Simulation summary

Compound & Space group & System & Theory & Remark & Result & measured \\
\hline
YAlO$_3$ (yttrium aluminum oxide) & R$\bar{3}$c & nitrogen at the oxygen position, x_N = 8.33% & r2SCAN meta-GGA & - & net μ$_{spin}$ per cell 0.998 Bohr magnetons & - \\
RuV2WO10 & Pmn21 & - & r2SCAN+rVV10 & - & calculated band-gap energy 0.0 eV & - \\
FeB-type TiSi & Pnma & antimony at the silicon position, sublattice concentration 1/16 & DFT (PBE) & - & substitutional energy 1.9 eV & - \\
Ba2Sr2HfNbTi2O12 & P-4m2 & - & DFT (PBEsol) & - & calculated band-gap energy 0.0 eV & - \\
MoPt & Pmma & - & DFT-LDA & - & a-axis lattice constant 4.437 Å; cell length b 2.708 Å; cell length c 4.895 Å; calculated density 16.44 g/cm^3; average nearest-neighbor distance ⟨d$_{NN}$⟩ 2.708 Å; smallest interatomic separation 2.708 Å & a = 4.475, b = 2.729, c = 4.914 Å (on the paper's own axes); MoPt (phase not stated): density = 15.7 g/cm³ (approximate) \\
KRbCrF$_6$ (potassium rubidium chromium fluoride) & F$\bar{4}$3m & - & PBE+U & - & magnetic moment 0.2 μB/atom & - \\
theta-Al$_2$O$_3$(001) slab & - & 21.9 Å slab & PBE0@PBE & - & ionization potential 8.3 eV & - \\
ScBi2AlO6 & R3 & neutral Al vacancy, 40-atom cell, from the pure elements & vdW-DF-cx & doubtful: it includes the strain energy of another functional's geometry & E$_f$ 11.0 eV & - \\
RhAl3 & P4/mmm & (110) surface, 8.1 Å film & DFT (PBE) & - & calculated band-gap energy 0.0 eV & - \\
BiSbTe$_3$ & P2$_1$/m & isolated sheet, number of layers: 2 & PBE+D3(BJ) & - & calculated smallest valence-to-conduction band gap at the same k-point 0.506 eV & - \\
WVS3Se & P3m1 & neutral S vacancy (site 3 of 3), 24-atom cell & PBE+D3(BJ) & - & average displacement of first-nearest-neighbor atoms away from the defect site 0.198 Å; maximum host-atom displacement 0.567 Å & - \\
polar orthorhombic HfO$_2$(100) slab & Pca2$_1$ & 5.2 Å slab & HSE06@PBE & - & calculated band-gap energy 5.9 eV & bulk HfO2 (monoclinic, P21/c): band gap = 5.8 eV \\
In$_3$P$_2$As & I$\bar{4}$m2 & - & mBJ & - & calculated largest eigenvalue gap in the neighborhood of the Fermi level 1.235 eV; calculated highest occupied to lowest unoccupied eigenvalue gap 1.235 eV & - \\
CaZrNP & R3m & (11-20) surface, 3.5 Å film & DFT (PBE) & - & calculated band-gap energy 1.7 eV & - \\
HfPtSe$_2$Te$_2$ & Pm & isolated sheet, number of layers: 1 & r2SCAN meta-GGA & - & vacuum work function 4.4 eV & - \\
Ta$_2$F (tantalum fluoride) & Fmmm & selenium at the fluorine position, sublattice concentration 1/12 & rev-vdW-DF2 & - & density of states N(E) averaged over approximately E$_F$ ± 0.4 eV 0.680 states/eV per atom & - \\
In$_2$B (indium boride) & Pnnm & (001) slab, 7.6 Å slab & DFT (PBE) & - & E$_{surf}$ 0.6 J/m² & - \\
AuAlSe2 & Pmn21 & sheet, 2 layers & PBE+D3(BJ) & - & ionization potential 4.8 eV & - \\
ZnPS3 & C2/m & sheet, 3 layers & HSE06@PBE & - & calculated band-gap energy 3.2 eV & ZnPS3 (C2/m): optical gap = 3.3 eV (taking the gap as direct, at room temperature, from a Tauc plot of absorption, on a single crystal) \\
NiO (nickel oxide) & Fm$\bar{3}$m & - & HSE06 hybrid DFT & not the ground state & largest atomic spin magnetic moment 1.731 Bohr magnetons & ordered moment = 2.2 μB (for Ni, 300 K, magnetic X-ray scattering) \\
InGa$_2$AlO$_6$ (indium gallium aluminum oxide) & R3 & neutral gallium-on-indium antisite, 40-atom cell, μ$_i$ = μ$_i$(pure element) & MACE-MPA-0 (machine-learned potential) & - & E$_f$ -0.6 eV & - \\
Ru2GaBi & P21 & (001) surface, 10.1 Å film & r2SCAN meta-GGA & doubtful: it includes the strain energy of another functional's geometry & E$_{surf}$ 0.8 J/m² & - \\
intermetallic LaY$_2$(11$\bar{2}$0) slab & P$\bar{6}$m2 & 7.2 Å slab & DFT (PBEsol) & - & E$_{surf}$ 1.0 J/m² & - \\
Tl$_2$MnGeTe$_4$ & I$\bar{4}$2m & - & DFT (PBE) & - & largest atomic spin magnetic moment 4.712 Bohr magnetons & - \\